When MgCNi3 in Pm-3m is calculated with MACE-MPA-0 (machine-learned potential), the bulk modulus is 167 GPa. In experiments on MgCNi3 (Pm-3m), the bulk modulus is 156.9 GPa (powder, synchrotron XRD in a diamond anvil cell to 32 GPa).
We ran rev-vdW-DF2 on InScAsI in P-6m2 and found that its density of states within about 0.2 eV of the Fermi level is 0.439 states/eV per atom.
When CaZrAg2Pb2 in P-62m is calculated with GGA-PBE, the volume is 24.3 Å³/atom.
When In2BAlN4 in I-42m is calculated with PET-MAD-S 1.6 (machine-learned potential), the formation energy is -0.47 eV/atom.
We ran GGA-PBE on PZT 50/50 in P4/mmm (lattice parameters set to Ba2ZrTiO6 values) (remark: doubtful) and found that its mean electron effective mass is 0.28 m_e.
When MgZnO2 in P3m1 (under biaxial strain of +2.4% in the (0001) plane) is calculated with PET-OMat-S+D3(BJ) (machine-learned potential), the energy relative to the unstrained cell is 7.110 meV/atom and the mean in-plane stress, positive in tension is 3.739 GPa.
We ran GGA-PBEsol on Mg3Zn3Al4N8 in C2 (+3% strain applied along the [010] axis) and found that its mean electron effective mass is 0.22 m_e.
We ran MACE-MPA-0 (machine-learned potential) on Pt4TiSi3 in Pm (under biaxial strain of -2.4% in the (010) plane, other dimensions fixed) and found that its energy relative to the unstrained cell is 20.83 meV/atom and its mean in-plane stress, positive in tension is -9.407 GPa.